HSEsol gives TlCu11Nb4Te16 (I-42m) an atomic volume of 27.9 Å³/atom.

r2SCAN+rVV10 predicts that cubic calcium aluminum niobium oxide Ca<sub>2</sub>AlNbO<sub>6</sub> (No. 225) has an atomic volume of 11.2 Å³/atom.

r2SCAN gives rhombohedral ZrTi<sub>2</sub>Ni<sub>9</sub> intermetallic (No. 166) an atomic volume of 11.9 Å³/atom.

PBEsol gives chalcopyrite CuBSe<sub>2</sub> (No. 122) an atomic volume of 16.5 Å³/atom.

r2SCAN gives cubic titanium antimonide Ti<sub>4</sub>Sb<sub>3</sub> (No. 220) an atomic volume of 19.6 Å³/atom.

HSEsol gives tetragonal Al<sub>32</sub>Sb<sub>16</sub>P<sub>15</sub>N (No. 82) an atomic volume of 23.6 Å³/atom.

r2SCAN+rVV10 gives GaAlAsP (R3m) an atomic volume of 21.4 Å³/atom.

HSE06 predicts that monoclinic KLaSiS<sub>4</sub> (No. 4) has an atomic volume of 26.8 Å³/atom.

HSE06+D3 predicts that tetragonal Cu<sub>2</sub>BeGeSe<sub>4</sub> (No. 82) has an atomic volume of 19.5 Å³/atom.

r2SCAN predicts that tetragonal erbium platinum silicide ErPt<sub>5</sub>Si (No. 123) has an atomic volume of 16.2 Å³/atom.

r2SCAN+rVV10 gives chalcopyrite silver gallium selenide an atomic volume of 24.5 Å³/atom. Experiment gives it a volume of 24.42 Å³/atom (diffraction).

r2SCAN+rVV10 gives monoclinic nickel manganese selenide Ni<sub>2</sub>MnSe<sub>3</sub> (No. 11) an atomic volume of 18.9 Å³/atom.